First-principles data

When hexagonal LaCl3 (space group P63/m) is calculated with PBEsol, the calculated E_gap is 3.72 eV. In experiments on it, the optical gap is 6.53 eV (10 K, luminescence excitation spectrum). We ran PBE+D3(BJ) on WMoS2Se2 (space group P-3m1) (+1% uniaxial strain along [1-100], other dimensions held) and found that its calculated E_gap is 0.29 eV. Measurements on WMoS2Se2 (alloy, P63/mmc) find an optical gap of 1.74 eV (nanostructure, UV-Vis absorbance). We ran revPBE on MgOsYLu (space group F-43m) (uniaxially strained by +0.8% along [110]) and found that its calculated E_gap is 0.00 eV. When SnSb2Se2Te2 (space group R-3m) (biaxially strained by +1.6% in the (0001) plane) is calculated with LDA, the calculated E_gap is 0.00 eV. When ordered In0.5Ga0.5Sb (space group P3m1) (biaxially strained by -1% in the (0001) plane) is calculated with LDA, the calculated E_gap is 0.00 eV. Measurements on unstrained In0.5Ga0.5Sb (alloy, F-43m) find a band gap of 0.34 eV. When ordered W0.5Mo0.5Se2 (space group P-3m1) is calculated with rev-vdW-DF2, the calculated E_gap is 0.83 eV. As measured, W0.5Mo0.5Se2 (monolayer, P63/mmc) has an optical gap of 1.57 eV (monolayer, 300 K, photoluminescence). When SnSi3O8 (space group Immm) is calculated with BLYP, the calculated E_gap is 3.03 eV. We ran HSE06 on CZTSe (Cu2ZnSnSe4) (space group I-42m) and found that its calculated E_gap is 0.62 eV. In the lab, Cu2ZnSnSe4 (kesterite, I-4) shows a band gap of 1.0 eV (approximate value).